UPb2 [Cmmm] by DFT (PBEsol) => V/N 26.3 Å^3/atom
Rb2AgBiBr6 [Fm-3m], -2% uniaxial strain along [111] by r2SCAN meta-GGA => V/N 35.7 Å^3/atom
CoNiAgAl3 [I4/mmm] by PET-OMat-S (machine-learned potential) => V/N 13.4 Å^3/atom
Mg2C3 [Pnnm] by r2SCAN meta-GGA => V/N 12.5 Å^3/atom
TaNb2ZrS8 [P-6m2] by rev-vdW-DF2 => V/N 20.0 Å^3/atom
AuCl3 [P2_1/c], at 8 GPa by MACE-MPA-0+D3(BJ) (machine-learned potential) => V/N 20.3 Å^3/atom [experimental value: AuCl3 (P21/c) at ambient pressure: volume = 26.81 Å³/atom (diffraction)]
Ba2CdUO6 [Fm-3m] by DFT (PBEsol) => V/N 15.9 Å^3/atom
Ba4Bi2O [I4mm] by vdW-DF-cx => V/N 36.5 Å^3/atom
Hf4Ru5Zn [P4/mmm], at 10 GPa by r2SCAN meta-GGA => V/N 15.5 Å^3/atom
Hg3Be2Se4Te [Imm2] by PET-OMAD-S (machine-learned potential) => V/N 24.0 Å^3/atom
Ti3Co3Al2 [R32] by r2SCAN meta-GGA => V/N 13.4 Å^3/atom
MoRh [P4/mmm], -2.4% biaxial strain in the (001) plane by OFR2 => V/N 13.9 Å^3/atom